Simulation summary

Task: estimate the DFT (PBEsol) result for Pb2AlNbO6 in P4/mmm, No. 123 (+2% biaxial strain in the (001) plane).
Answer: volume 12 Å3/atom

Q: What does BLYP give for TiGeO4 in F-43m, No. 216 (at 1.5 GPa)?
A: The volume is 23 Å3/atom.

Q: What does rev-vdW-DF2 give for Sn2GeSe3 in P-3m1, No. 164 (-2.25% biaxial strain in the (0001) plane)?
A: The volume is 26 Å3/atom.

Q: What does CHGNet 0.3.0 (machine-learned potential) give for CoWP in Pnma, No. 62 (remark: doubtful: it relaxed to a cell whose proportions differ from the given one's by over 8%)?
A: The volume is 12 Å3/atom.

Task: estimate the MACE-MPA-0 (machine-learned potential) result for ordered Ge0.375Si0.625 in P3m1, No. 156 (-2% biaxial strain in the (0001) plane).
Answer: volume 21 Å3/atom

Q: What does CHGNet 0.3.0 (machine-learned potential) give for Co8SiGe3 in P-6m2 (at 2.5 GPa)?
A: The volume is 11 Å3/atom.

Task: estimate the MACE-MPA-0 (machine-learned potential) result for ilmenite TiFeO3.
Answer: volume 11 Å3/atom
Experimentally, it has a volume of 10.53 Å³/atom (diffraction).

Q: What does SCAN give for LaYO3 in P3m1, No. 156 (-0.75% uniaxial strain along [0001])?
A: The volume is 15 Å3/atom.

Task: estimate the GFN1-xTB (tight binding) result for α-Ga2O3 in R-3c.
Answer: volume 10 Å3/atom
As measured, Ga2O3 (C2/m) has a volume of 10.44 Å³/atom (273 K, diffraction).

Q: What does SevenNet-0 (machine-learned potential) give for TiSi2O6 in C222, No. 21 (at 3 GPa)?
A: The volume is 16 Å3/atom.

Task: estimate the PET-OMat-S (machine-learned potential) result for CdMnSeTe in R-3m, No. 166 (remark: doubtful: it relaxed to a cell whose proportions differ from the given one's by over 8%).
Answer: volume 24 Å3/atom

Q: What does MACE-MPA-0 (machine-learned potential) give for C40 TaSi2 (-0.75% biaxial strain in the (11-20) plane)?
A: The volume is 14 Å3/atom.
In the lab, unstrained TaSi2 (P6422) shows a volume of 14.47 Å³/atom (diffraction).